Computed values

LDA predicts that a Ti substitutional on Sc (site 2 of 4) in Y2Sc5InN8 (space group C222, no. 21) (20% Ti) has a calculated largest gap near EF of 0.268 eV and a calculated electronic gap between occupied and empty levels of 0.000 eV.
PBEsol gives the (11-20) surface plane of ordered HgSe0.5Te0.5 (space group P3m1, no. 156) (6.7 Å film) a surface energy σ of 0.1 J m-2.
RPBE predicts that a free-standing 2D crystal of WSSe (space group R3m, no. 160) (3 layers) has a calculated bandgap of 0.5 eV. Experiment gives WSSe (R3m) an optical gap of 1.77 eV (film, 1 layer, 295 K, micro-photoluminescence peak).
PBE predicts that the (11-20) surface of SrCd2Sb2 (space group P-3m1) (4.8 Å film) has a surface energy σ of 0.4 J m-2.
PBE0@PBE predicts that the (0001) surface of beta-Si3N4 (space group P63/m) (4.4 Å film) has a CBM depth below vacuum of 3.7 eV. Measurements on Si3N4 (amorphous) find an electron affinity of 2.1 eV.
LAK gives a Hf substitutional on vanadium in A15 trivanadium silicide (1 in 24) (remark: doubtful: it includes the strain energy of another functional's geometry) a substitution energy E_sub of 1.3 eV.
r2SCAN gives Ba4Mg2In2Si3Ge (space group Fmm2, no. 42) an electronic DOS in a window of about ±0.4 eV centered on the Fermi energy of 0.422 states/eV per atom and a Ba2MgInGe2–Ba2MgInSi2 mixing energy (Pmm2 endmembers as reference) of 1.386 meV atom⁻¹.
LDA predicts that the (101) surface plane of Y2BiO2 (space group I4/mmm, no. 139) (7.4 Å film) has an electronic DOS in a window of about ±0.2 eV centered on the Fermi energy of 0.231 states/eV per atom.
PBE gives the (0001) surface plane of WPb2 (space group P6_222, no. 180) (10.1 Å film) a vacuum work function of 4.2 eV.
LDA gives the (101) surface plane of Na2Au (space group I4/mcm, no. 140) (11.0 Å film) (remark: doubtful: it includes the strain energy of another functional's geometry) a surface energy σ of 0.5 J m-2.
PBE+D3 predicts that a neutral P vacancy in Ga3PAsSb (space group P3m1) (24-atom cell) has a calculated electronic gap between occupied and empty levels of 0.000 eV.
r²SCAN+rVV10 predicts that SiGe7 (space group P-43m) (remark: doubtful: it includes the strain energy of another functional's geometry) has a mixing enthalpy (reference states: Si and Ge, both in space group Fd-3m) of 5.484 meV atom⁻¹.
PBE+D3(BJ) gives a neutral Se-on-Te antisite defect in Ga4TeSe2S (space group P3m1, no. 156) (32-atom cell) an average outward displacement of the defect's nearest neighbors of -0.045 angstrom and a largest displacement magnitude among host-lattice atoms of 0.045 angstrom.
PBE predicts that Sb substituting for Si (site 1 of 2) in GeSi2N4 (space group Cc) (1 in 8) has a total magnetization of the cell of 0.902 μ_B and a highest spin moment of any atom of 0.164 μ_B.
r2SCAN predicts that the (110) surface of CoCuAl (space group I4mm) (6.0 Å film) has an electronic DOS in a window of about ±0.2 eV centered on the Fermi energy of 0.499 states/eV per atom, a spin polarization near the Fermi level of -33.04 % and a highest spin moment of any atom of 1.461 μ_B.
r2SCAN gives the (010) surface plane of monoclinic sodium hydroxide (space group P2_1/m, no. 11) (6.7 Å film) a slab thickness between the outermost nuclei of 5.875 angstrom and a shortest nearest-neighbor distance of 0.961 angstrom.
r2SCAN predicts that the neutral Zn vacancy (site 2 of 3) in CdZn6O7 (space group C2/m, no. 12) (42-atom cell) has a total magnetization of the cell of 1.946 μ_B and a highest spin moment of any atom of 0.133 μ_B.
WC predicts that LuNbSe6 (space group Pm, no. 6) (remark: doubtful: it includes the strain energy of another functional's geometry) has a ΔEf of -0.9 eV/atom.
PBEsol gives the (100) surface plane of TaNbAsP (space group Imm2, no. 44) (6.7 Å film) an electronic DOS in a window of about ±0.2 eV centered on the Fermi energy of 0.526 states/eV per atom.
PET-OMat-S (machine-learned potential) gives ordered In0.75Al0.25As (space group Pm, no. 6) a ΔEf of -0.3 eV/atom.
HSE06 gives the neutral As vacancy (next to 3 Al and 1 Ga) in GaAl2PAs2 (space group P3m1, no. 156) (under +1.5% of biaxial strain in the (0001) plane (on the ordered crystal's own axes), 24-atom cell) (remark: doubtful) a calculated largest gap near EF of 0.770 eV, a total magnetization of the cell of 0.500 μ_B and a highest spin moment of any atom of 0.039 μ_B.
PBE predicts that Hg2Zn3S4Se (space group R3m) (remark: doubtful: it includes the strain energy of another functional's geometry) has a ΔEf of -0.5 eV/atom.
MACE-MPA-0 (machine-learned potential) predicts that CoPt3Pd8Ni4 (space group R3m, no. 160) has a Hill shear modulus of 63.14 GPa, a polycrystalline Young's modulus (Hill) of 169.9 GPa, an elastic modulus C11 of 299.6 GPa, an elastic modulus C12 of 142.6 GPa, an elastic modulus C13 of 119.9 GPa and an elastic modulus C33 of 291.4 GPa.
PBEsol predicts that a sheet of Bi2Te3 has an IP of 5.5 eV.
HSE06 predicts that a free-standing 2D crystal of Mo3SeS2Te3 (remark: doubtful) has a CBM depth below vacuum of 3.9 eV.
GFN1-xTB (tight binding) gives a S substitutional on Se (site 3 of 4) in NbMo3Se8 (space group Pmm2, no. 25) (1 in 16) an electronic DOS in a window of about ±0.4 eV centered on the Fermi energy of 0.308 states/eV per atom.
MACE-MPA-0 (machine-learned potential) predicts that the neutral Sb vacancy in cuprostibite (dicopper antimonide) (24-atom cell, Sb-rich) has a ΔEf of 1.4 eV.
PBE predicts that a free-standing 2D crystal of platinum disulfide (PtS2) (space group P-3m1, no. 164) (4 layers) has an IP of 5.3 eV.
PBE gives a Bi substitutional on Ge (next to 3 Ge and 1 Si) in ordered Si0.5Ge0.5 (space group P2_1/m, no. 11) (under -1.2% of biaxial strain in the (001) plane ({110} on the underlying cubic axes), 1 in 16) a substitution energy E_sub of 1.5 eV.
PBEsol predicts that LaCuCoGe2 (space group I-4m2, no. 119) has a unit-cell edge length a of 4.141 angstrom, a lattice constant c of 10.02 angstrom, a density of 7.860 g cm⁻³, an average nearest-neighbor distance of 2.554 angstrom and a shortest nearest-neighbor distance of 2.390 angstrom.
PBEsol predicts that the neutral Sn vacancy in ordered Sn0.125Ge0.875 (space group P3m1, no. 156) (32-atom cell, Ge-rich) has a ΔEf of 2.1 eV.
PBE predicts that a Bi substitutional on Te (6-fold site) in a sheet of antimony telluride (Sb2Te3) (under -0.5% of biaxial strain in its plane, 16.7% Bi) has a vacuum work function of 4.8 eV.